Computed values

Ru2Ir3Co2 (C2/m), (100) surface, film thickness 8.7 Å by PBEsol+DMFT → long-time d-shell moment in the paramagnet (maximum over sites) 1.227 μB, largest equal-time local magnetic moment of any d shell 1.788 μB, effective mass enhancement 1.974
ZrVSe4 (P2/m) by HISS → mean density of states in a window of roughly ±0.2 eV centred on EF 0.316 states/eV per atom, spin polarization near EF 43.25 %, highest spin moment of any atom 1.899 μB
RhPdNiAl (F-43m), neutral Ni-on-Pd antisite, 32-atom cell by DFT-LDA → mean density of states in a window of roughly ±0.4 eV centred on EF 1.292 states/eV per atom, spin polarization near EF -28.18 %, total spin magnetic moment of the cell 4.999 μB, highest spin moment of any atom 0.418 μB
iron(II) selenate (FeSeO4) (Pmn21), N atom occupying an O lattice site (site 1 of 3), 12.5% N doping by r²SCAN (remark: not the ground state) → total spin magnetic moment of the cell 9 μB, highest spin moment of any atom 3.797 μB
Rb2TeBr6 (I4/m), Se substituting for Br (1-fold site), 1 in 24 by r2SCAN0 → calculated largest energy gap near the Fermi level 1.858 eV, total spin magnetic moment of the cell 1 μB, highest spin moment of any atom 0.244 μB [measured: undoped Rb2TeBr6 (Fm-3m): optical gap = 2.07 eV (powder, UV-visible absorption edge)]
Ba2Au4AlGe3 (P-4m2) by r2SCAN+SOC → mean density of states in a window of roughly ±0.4 eV centred on EF 0.419 states/eV per atom
MgLuScB6 (P-6m2) by GGA-PBEsol → K0 179 GPa
HfTiSSe3 (P3m1), As atom occupying a Se lattice site (site 6 of 6), substitution level 1/18 by rVV10 → mean density of states in a window of roughly ±0.4 eV centred on EF 0.402 states/eV per atom
Ti4SiC2Sb (P-6m2) by SevenNet-0 (machine-learned potential) → K0 143 GPa
Ge3Ga2Si31 (Cm), short dopant–dopant distance by DFT-LDA (remark: doubtful: it includes the strain energy of another functional's geometry) → E_int of the pair (< 0 for attraction) 0.033 eV
Ca2Ir4ZnGe3 (P-4m2), neutral antisite Ge on the Ir sublattice (site 2 of 3), calculated in a cell of 30 atoms by r²SCAN → mean density of states in a window of roughly ±0.4 eV centred on EF 0.391 states/eV per atom
Pd4CuIn (C2/m), Zn substituting for Pd (next to 2 Cu, 3 In and 7 Pd), 1 in 24 by BEEF-vdW (remark: doubtful: it includes the strain energy of another functional's geometry) → ΔE_sub -0.34 eV
Cd3ZnSe4 (P-43m), In substituting for Zn, 1 in 4 by HSE → calculated largest energy gap near the Fermi level 1.404 eV, calculated ε(lowest unoccupied) − ε(highest occupied) 0.000 eV
InBiS2, (100)-oriented slab, roughly 12 angstroms thick, using the ordered phase's crystallographic axes, outermost sulfur atoms replaced by oxygen by HSE → calculated band gap 0.00 eV
Mn2Fe2Co3 (Imm2), (100) surface, 6.1 Å film by GGA-PBEsol (remark: doubtful) → E_surf 3.18 J/m²
hexagonal cadmium telluride, (10-10) surface, film thickness 15.8 Å by vdW-DF-cx → ionisation energy 5.35 eV [measured: CdTe (F-43m): ionisation energy = 5.7 eV]